First-principles data

compound  space group  system  experiment  theory  remark  result
Ti2NbCN2  #38  -  -  PET-OMAD-S (machine-learned potential)  without LO-TO splitting  top zone-centre optical mode 663 cm^-1
NiCoAl5  R3m  -  -  PBEsol  -  electronic density of states near the Fermi level (within about 0.2 eV) 0.455 states/eV per atom; near-EF spin polarization -9.32 %; maximum local spin moment 0.603 μB
TaWS4  #187  -  -  optB88-vdW  -  electronic density of states near the Fermi level (within about 0.2 eV) 0.403 states/eV per atom
In2AlAs3  I-4m2  -3% uniaxial strain along [110]  -  GW (G₀W₀@PBE)  -  calculated smallest direct gap 0.861 eV
BST50  #25  +2.25% uniaxial strain along [100]  -  PBE  doubtful  mh* (harmonic average over directions) 1.194 m_0
VCo6PO12  #1  -  -  r2SCAN  -  net magnetization 0.80 μB per atom
LuBiAl2O6  #123  -  -  PBE  -  average electron effective mass 0.33 m_0
Cd2Zn3S4Se  #160  -  -  PET-OMAD-S (machine-learned potential)  -  cell volume per atom 22.0 Å^3/atom
In5AlN6  R3  -  -  r2SCAN  -  average electron effective mass 0.08 m_0
Sn3Si3C2Ge4  #25  -  -  r2SCAN  -  cell volume per atom 20.0 Å^3/atom
CuAu-ordered In0.5Ga0.5P  #115  -  -  GFN1-xTB (tight binding)  -  cell volume per atom 24.1 Å^3/atom
ScGe2TaO6  #225  -  -  MACE-MPA-0 (machine-learned potential)  without LO-TO splitting  top zone-centre optical mode 864 cm^-1
Hg2ZnTe3  #5  +1% uniaxial strain along [001], other dimensions held  -  LDA  -  calculated smallest direct gap 0.691 eV
ScMnNi2P2  #31  -  -  SevenNet-0 (machine-learned potential)  -  shear modulus (VRH average) 52.02 GPa; isotropic Young's modulus in the Voigt–Reuss–Hill (VRH) scheme 139.2 GPa
Sn2TiSiO8  #119  -  -  mBJ  -  mh* (harmonic average over directions) 6.668 m_0
SbAlP2  #8  -  -  PBEsol  -  average electron effective mass 0.25 m_0
Gd12Co4GaAl  #71  -  -  PBE+U  -  calculated gap between occupied and unoccupied bands at the sampled k-points (may overestimate the band gap, reported as 0 below 0.1 eV) 0.00 eV
Hf4ZrNbN6  #156  -  -  PET-OMat-S (machine-learned potential)  -  shear modulus (VRH average) 133.3 GPa; isotropic Young's modulus in the Voigt–Reuss–Hill (VRH) scheme 340.2 GPa; C11 422.9 GPa; C12 156.9 GPa; C13 185.9 GPa; C33 376.8 GPa
B2 MgSc  #221  -  -  LDA  without LO-TO splitting  top zone-centre optical mode 278 cm^-1
LaAgO2  P63/mmc  -  -  PBE  -  unit-cell parameter a 3.836 Å; c-axis length 12.36 Å; mass density 5.876 g/cm³; mean distance to the closest neighbouring atom 2.151 Å; minimum first-shell coordination distance d_min of La 2.446 Å; maximum first-shell bond length around lanthanum 2.446 Å
LiOH  P4/nmm  -1% biaxial strain in the (001) plane  -  GW (G₀W₀@PBE)  -  calculated band gap Eg 7.54 eV
RbTl2Bi  #225  -  -  PBE  -  cell volume per atom 35.6 Å^3/atom
ordered Ga1.5Al0.5O3  #8  +0.8% biaxial strain in the (001) plane  Ga1.5Al0.5O3 (alloy, monoclinic beta, C2/m): band gap 5.15 eV (film, XPS energy loss onset)  HSE06@PBE  -  calculated smallest direct gap 4.506 eV
GeSi2  #156  -3% uniaxial strain along [0001]  -  GW (G₀W₀@PBE)  -  calculated smallest direct gap 1.229 eV
PbTi2SnO6  #123  -  -  revPBE  doubtful: it includes the strain energy of another functional's geometry  formation energy from the elements -2.12 eV per atom
InGaTeSe  #46  -  -  SevenNet-l3i5 (machine-learned potential)  -  cell volume per atom 29.5 Å^3/atom
ordered MgS0.75Te0.25  #6  +2.25% uniaxial strain along [010], other dimensions held  -  PET-MAD-S 1.6 (machine-learned potential)  -  strain energy per atom 3.063 meV per atom; uniaxial stress (tension positive) 1.698 GPa
ordered PbS0.5Se0.5  #164  -  PbS0.5Se0.5 (alloy, Fm-3m): band gap 0.33 eV (300 K)  PBEsol  -  calculated band gap Eg 1.10 eV
rock salt magnesium oxide  -  -  Poisson's ratio 0.185 (isotropic average of measured elastic constants), longitudinal speed of sound 9.7 km/s (periclase, 298 K, VRH aggregate from single-crystal moduli), transverse speed of sound 6.03 km/s, Debye temperature 950 K (calorimetric, from low-temperature heat capacity)  PBEsol  -  Poisson's ratio νH in the Hill approximation 0.186; polycrystalline longitudinal sound velocity 9.536 km s⁻¹; polycrystalline transverse sound velocity 5.921 km s⁻¹; Debye characteristic temperature from elastic data 922.1 K
TaW  #65  -  -  rev-vdW-DF2  without LO-TO splitting  top zone-centre optical mode 196 cm^-1
InGaY2N4  #111  -0.75% biaxial strain in the (100) plane  -  PBE  -  strain energy per atom 0.634 meV per atom; average in-plane stress (tensile positive) -0.829 GPa
W3MoS4Se4  Pmm2  +2% biaxial strain in the (010) plane  -  PET-OMat-S+D3(BJ) (machine-learned potential)  -  cell volume per atom 19.3 Å^3/atom